DFT results

r²SCAN+rVV10 predicts that SrLa5Bi6 (space group C2/m, No. 12) has a volume of 36.8 Å³/atom. r²SCAN gives Ag4MgF6 (space group P4/mnc, No. 128) a volume of 13.9 Å³/atom. r²SCAN gives Y2RhCuAl4 (space group Amm2, No. 38) a volume of 18.5 Å³/atom. r²SCAN predicts that CoZn (space group P4/mmm, No. 123) has a volume of 12.1 Å³/atom. Experimentally, C10H10N4 (P-1) has a volume of 9.26 Å³/atom (203 K, diffraction). r²SCAN+rVV10 predicts that C10H10N4 (space group P-1) has a volume of 8.8 Å³/atom. r²SCAN+rVV10 predicts that MoSe3SBr (space group P-1, No. 2) has a volume of 24.8 Å³/atom. r²SCAN predicts that Ni4PdAu (space group F-43m) has a volume of 12.4 Å³/atom. r²SCAN predicts that IrAuSn2 (space group P-3m1) has a volume of 21.0 Å³/atom. r²SCAN+rVV10 gives Li3ScI6 (space group C2, No. 5) a volume of 31.4 Å³/atom. r²SCAN gives Co4SbAs3 (space group Pm) a volume of 14.3 Å³/atom. r²SCAN gives BaAg2ZnSn (space group Imm2, No. 44) a volume of 24.9 Å³/atom. r²SCAN+rVV10 gives GeTeSe (space group Pmm2, No. 25) a volume of 28.6 Å³/atom.